Formula & Space group & Method & Remark & Maximum zone-center phonon frequency (no LO-TO splitting) [cm⁻¹] & measured \\
\hline
rhombohedral B$_{4}$CCl$_{6}$O & R3m & DFT (LDA) & without LO-TO splitting & 2171 & - \\
orthorhombic HfIn$_{3}$Nb$_{2}$Ti$_{6}$ & Cmmm & PET-OMat-S (machine-learned potential) & without LO-TO splitting & 238 & - \\
wurtzite AsB & - & DFT-r2SCAN & without LO-TO splitting & 710 & AsB (zinc blende, F-43m): highest zone-centre phonon = 697.7 cm⁻¹ (single crystal, Raman spectroscopy) \\
tetragonal Au$_{6}$PdZn & I4/mmm & DFT-PBEsol & without LO-TO splitting & 183 & - \\